DFT results

crystal & symmetry & system & experiment & theory & mean atomic volume [Å³ per atom] \\
\hline
SrCaTiMnO6 & Pmmm, #47 & under biaxial strain of +0.75% in the (001) plane & - & PET-OMat-S (machine-learned potential) & 11.7 \\
TiAl & P-6m2, #187 & - & - & EAM (force field) & 17.6 \\
Nb6WC2N5 & P3m1 & - & - & MACE-MPA-0 (machine-learned potential) & 11.0 \\
clinopyroxene MgGeO3 & C2/c & at 6 GPa & MgGeO3 (C2/c) at ambient pressure: volume = 10.88 Å³/atom (293 K, diffraction) & rigid-ion Morse (force field) & 10.8 \\
GeTi3C3Sn & Pm, #6 & - & - & DFT (PBEsol) & 15.2 \\
CrB-type HfAl & - & - & - & DFT (r2SCAN) & 18.7 \\
ScAlO3 & P3m1 & at 10 GPa & ScAlO3 (Pnma) at ambient pressure: volume = 9.30 Å³/atom (diffraction) & SevenNet-0 (machine-learned potential) & 10.1 \\
CoPdSi2 & P21, #4 & under uniaxial strain of +1.2% in the [100] direction & - & DFT (r2SCAN) & 12.3 \\
SiSn & P63/mmc & - & - & DFT (LDA) & 21.4 \\
Li3PS2Se2 & P21, #4 & - & - & DFT (LDA) & 19.8 \\
NaAsF4 & R-3m, #166 & - & - & DFT (r2SCAN) & 12.4 \\
MgCrPBr & Pmm2, #25 & - & - & DFT (LDA) & 23.6 \\
clinoenstatite (MgSiO3) & P21/c, #14 & under biaxial strain of -1.6% in the (010) plane & unstrained MgSiO3 (P21/c): volume = 10.46 Å³/atom (diffraction) & rigid-ion Morse (force field) & 10.5 \\
BaSrHgAs2 & P3m1, #156 & - & - & DFT (PBEsol) & 29.8 \\
MoSTe & R3m, #160 & - & - & PBE+D3(BJ) & 20.4 \\
Hf3CN2 & P21/m & +1% biaxial strain in the (001) plane & - & PET-OMAD-S (machine-learned potential) & 11.8 \\
YCuOS & Pmm2, #25 & - & - & DFT (PBE) & 17.4 \\
RuPdNiSi6 & Imm2, #44 & - & - & PET-OMat-S (machine-learned potential) & 14.8 \\
Fe4Mn3SnO12 & C2/m, #12 & - & - & PBE+U & 10.7 \\
BaSrHf2O6 & P4/mmm, #123 & under biaxial strain of -1.5% in the (001) plane & - & DFT (PBEsol) & 13.7 \\
MgZnO2 & I41/amd, #141 & - & - & MACE-MPA-0 (machine-learned potential) & 9.9 \\
TiGe3O8 & Immm, #71 & - & - & DFT (PBEsol) & 9.7 \\
Fe5CoPtNi & P4/mmm, #123 & under uniaxial strain of -1.6% in the [010] direction & - & DFT (PBEsol) & 11.7 \\
SnGeSeTe & P4/mmm, #123 & - & - & DFT (PBEsol) & 26.6 \\